Computed values

CsHgCl₃ (P4/mbm, #127) by r2SCAN+rVV10 => volume 30 Å³ per atom [observed: CsHgCl3 (P21/c): volume 31.11 Å³/atom (diffraction)]
beta-B2O3 (Cmc21) by PBEsol => volume 7 Å³ per atom [observed: B2O3 (P3121): volume 9.05 Å³/atom (diffraction)]
rhombohedral Cu₉S₅ by r2SCAN+rVV10 => volume 14 Å³ per atom [observed: volume 15.33 Å³/atom (diffraction)]
indium(I) iodide (Cmcm, #63) by rev-vdW-DF2 => volume 37 Å³ per atom [observed: volume 37.35 Å³/atom (diffraction)]